Calculated properties

With DFT (r2SCAN), we obtain for Li₇Co₃Mn₂O₁₂ (space group C2/m) a maximum site-projected spin moment of 2.860 Bohr magnetons.

Calculations on Na₂CoSnO₄ (space group C2/m) (biaxial ε_∥ = +2%, (001) plane) with hybrid DFT (HSE06) yield a maximum site-projected spin moment of 2.643 Bohr magnetons.

With revPBE, we obtain for K3CrF7 (space group P4/mbm) a maximum site-projected spin moment of 1.850 Bohr magnetons.

With hybrid DFT (HSE06), we obtain for MgCr₂S₄ (space group Fd3̄m) a maximum site-projected spin moment of 3.130 Bohr magnetons.

Calculations on Hf₃Co₃Ge₂Si (space group P6̄) with DFT (PBEsol) (remark: doubtful) yield a maximum site-projected spin moment of 0.108 Bohr magnetons.

With DFT (PBEsol), we obtain for CaFeF₄ (space group I4/mcm) (biaxial ε_∥ = -2.4%, (001) plane) a maximum site-projected spin moment of 3.647 Bohr magnetons, a strain energy of 7.838 meV per atom and a mean in-plane stress σ_∥ (positive = tensile) of -3.716 GPa.

With hybrid DFT (HSE06), we obtain for MnWO4 (space group P2/c) (spins alternating (001) planes) a maximum site-projected spin moment of 4.490 Bohr magnetons. In experiments on MnWO4 (P2/c), the ordered moment is 4.6 μB (for Mn, at a low temperature, by neutron powder diffraction, on a polycrystal).

Calculations on Rb6FeO4 (space group P63mc) with PBE+U yield a maximum site-projected spin moment of 4.140 Bohr magnetons.